Calculated properties

Within PBE, Pb2GaTaN4 (space group P4mm) (at 9 GPa) is found to have a calculated band gap of 0.47 eV.

Co8SiGe3 (space group Imm2) was studied in LDA, where its calculated band gap equals 0.00 eV.

AlAs (aluminium arsenide) (+1.2% uniaxial strain along [001]) was studied in GW (G0W0 from PBE), where its calculated band gap equals 2.00 eV. Experimentally, unstrained AlAs (zincblende, F-43m) has a band gap of 2.15 eV (298 K).

Within LAK, Ba2BiNbO6 (space group P4/mmm) is found to have a calculated band gap of 0.00 eV. Experimentally, Ba2BiNbO6 (double perovskite, R-3) has a band gap of 2.8 eV (film, 300 K, UV-vis-NIR absorption).

Within GW (G0W0 from PBE), Ga4Se3S (space group P3m1) is found to have a calculated band gap of 1.79 eV.

Within HSE06, In3ScO6 (space group R3) is found to have a calculated band gap of 3.71 eV.

Sc3InN4 (space group Cmmm) was studied in revPBE, where its calculated band gap equals 0.83 eV.

InS (space group P-6m2) (+3% biaxial strain in the (0001) plane) was studied in B3PW91, where its calculated band gap equals 1.30 eV. Experimentally, unstrained InS (β, orthorhombic, Pnnm) has a band gap of 2.07 eV (indirect).